Computed values

CoPt2Ni3GeSi5 [Pmm2] | MACE-MPA-0 (machine-learned potential) | E_f -0.41 eV/atom
tetragonal tantalum tungsten germanide (Ta2WGe2) [P4/mbm, no. 127], +3% biaxial strain in the (001) plane | r²SCAN | cell volume per atom 16.5 Å³/atom
rhombohedral In3Al2N2P3 [R3m, no. 160] | r²SCAN | cell volume per atom 19.3 Å³/atom
tetragonal lutetium orthotantalate [I41/amd, no. 141] | HSE06 | theoretical band gap Eg 5.95 eV
C4H12F4O2S2Sn2 [P-1] | rVV10 | theoretical Eg^dir 3.970 eV
cubic Y-Ga compound YGa12 [Fm-3m, no. 225] | OFR2 | theoretical band gap Eg 0.00 eV
monoclinic C28H22O2S4 [P21/c, no. 14], at 0.5 GPa | r²SCAN+D3(BJ) | hole eff. mass (directional harmonic avg.) 1.370 m₀
monoclinic francium silver copper selenide (FrAg2CuSe2) [C2/m, no. 12] | HSE06+BSE | Eb (lowest direct exciton) 0.513 eV | spectral position of the lowest-energy bright exciton 2.486 eV
orthorhombic ordered PbS0.75Se0.25 [Amm2, no. 38] | rev-vdW-DF2 (remark: doubtful) | electron effective mass m* 0.15 m₀
triclinic C6H9N5Pd [P-1, no. 2], at 8 GPa | r²SCAN+rVV10 (remark: doubtful) | electron effective mass m* 3.76 m₀
ZnMoN2 [P-6m2] | SCAN+rVV10 | D(E) averaged from about 0.4 eV below to about 0.4 eV above EF 0.357 states/eV per atom
tetragonal Nb-Ir-Co compound NbIr2Co [P4/mmm, no. 123] | HSEsol | theoretical band gap Eg 0.00 eV
rhombohedral gallium cobalt fluoride (GaCoF6) [R-3, no. 148], at 5 GPa | GGA-PBEsol | total magnetic moment per atom 0.50 μB per atom
trigonal tin hafnium molybdenum sulfide (SnHfMoS6) [P3m1, no. 156] | HSEsol+SOC | theoretical band gap Eg 0.00 eV
tetragonal Cs3SeO4F [I4/mcm, no. 140] | r²SCAN | cell volume per atom 22.5 Å³/atom
monoclinic Se2S [P21, no. 4], at 2 GPa | HSE06+D3 | electron effective mass m* 0.38 m₀
cubic strontium [Im-3m, no. 229], +0.75% biaxial strain in the (111) plane | r²SCAN | cell volume per atom 56.4 Å³/atom; vs experimental value: unstrained Sr (Fm-3m): volume = 56.32 Å³/atom (diffraction)
ordered GeSe0.5Te0.5, freestanding sheet, +0.75% biaxial strain in its plane | PET-OMAD-S (machine-learned potential) (remark: without LO-TO splitting) | highest-frequency Γ mode without LO–TO splitting 219 cm⁻¹
cubic cadmium tin oxide (Cd3SnO) [Pm-3m, no. 221] | GGA-PBEsol | D(E) averaged from about 0.2 eV below to about 0.2 eV above EF 0.398 states/eV per atom | elastic modulus C11 85.43 GPa | elastic modulus C12 68.58 GPa | elastic modulus C44 -6.16 GPa
cubic lithium hafnium cobalt germanide (LiHfCoGe) [F-43m, no. 216] | WC | E_f -0.54 eV/atom
TaRuCo [P63/mmc] | r²SCAN-L (remark: doubtful: the average over energy may be far from the value at the Fermi level itself, and can even change the other way) | D(E) averaged from about 0.2 eV below to about 0.2 eV above EF 0.656 states/eV per atom
InSn [P-6m2] | LDA | E_f 0.02 eV/atom
tetragonal zirconium nickel arsenide (ZrNi5As) [P4/mmm, no. 123] | vdW-DF2 | E_f -0.30 eV/atom
LaMnGe [Pmmn], spins 90° spiral | HSE06 | theoretical band gap Eg 0.00 eV
orthorhombic tungsten indium oxide (WInO4) [Cmmm, no. 65], +2% uniaxial strain along [010] | AM05 | D(E) averaged from about 0.2 eV below to about 0.2 eV above EF 0.220 states/eV per atom
hexagonal silver boride (Ag2B) [P63/mmc, no. 194] | MACE-MPA-0 (machine-learned potential) | VRH shear modulus G 24.29 GPa | modulus of elasticity (Hill average) 65.70 GPa | elastic modulus C11 92.01 GPa | elastic modulus C12 53.96 GPa | elastic modulus C13 63.11 GPa | elastic modulus C33 143.1 GPa
trigonal Ca3Ga3Si2SbO14 [P321, no. 150], +3% biaxial strain in the (0001) plane | HSE06 | theoretical band gap Eg 5.16 eV
cubic xenon [Im-3m, no. 229] | HSE06+D3 | cell volume per atom 73.0 Å³/atom
BeGa2Te4 [I-4], +1% biaxial strain in the (001) plane | r²SCAN | electron effective mass m* 0.48 m₀
Fe12GaGe3 [Imm2], no spin | GGA-PBEsol | cell volume per atom 10.8 Å³/atom
rhombohedral Sn2Ge5S7 [R-3m, no. 166] | PET-OMAD-S (machine-learned potential) | elastic modulus C44 57.06 GPa | Hill-averaged Poisson ratio 0.289 | polycrystalline longitudinal sound velocity 4.807 km s⁻¹ | speed of sound (shear waves, polycrystal) 2.620 km s⁻¹ | elastic Debye temperature θD 319.2 K
ScZrNO2 [I212121] | MACE-MPA-0 (machine-learned potential) | cell volume per atom 12.9 Å³/atom